Computed values

Sr2LaFe2O7 in No. 139 by HSE06 => theoretical min. direct gap 1.34 eV
clinoenstatite (magnesium metasilicate) by HSE06 => theoretical min. direct gap 6.75 eV; vs experimental value: MgSiO3 (enstatite, Pbca): band gap 8.8 eV (300 K, normal-incidence specular reflectance)
hafnium germanate in No. 141 by r2SCAN => theoretical min. direct gap 5.06 eV
Ca16Zr9Ta7O41N7 in No. 1 by HSE06 => theoretical min. direct gap 3.50 eV
LiCuAl2Se4 in No. 82 by HSE06 => theoretical min. direct gap 3.01 eV
Ba2HfO4 in I4/mmm by r2SCANh => theoretical min. direct gap 4.82 eV, theoretical band gap including spin-orbit coupling 4.62 eV, density 7.37 g cm⁻³, decomposition energy (negative if stable) -10 meV atom⁻¹
Mg2TeO5 in Cmcm by HSE06 => theoretical min. direct gap 4.31 eV, density 4.38 g cm⁻³, decomposition energy (negative if stable) 32 meV atom⁻¹
ilmenite-type calcium metastannate by HSE06 => theoretical min. direct gap 4.92 eV, theoretical band gap including spin-orbit coupling 4.65 eV; vs experimental value: band gap 4.4 eV (powder, optical absorption)
BaMgO2 in No. 152 by HSE06 => theoretical min. direct gap 4.82 eV, theoretical band gap including spin-orbit coupling 4.70 eV
barium zinc fluoride in No. 36 by HSE06 => theoretical min. direct gap 7.14 eV
Ca2Pb3O8 in No. 12 by HSE06 => theoretical min. direct gap 2.64 eV
barium zinc tungstate in No. 225 by HSE06 => theoretical min. direct gap 4.64 eV, theoretical band gap including spin-orbit coupling 4.55 eV, density 7.68 g cm⁻³, decomposition energy (negative if stable) -4 meV atom⁻¹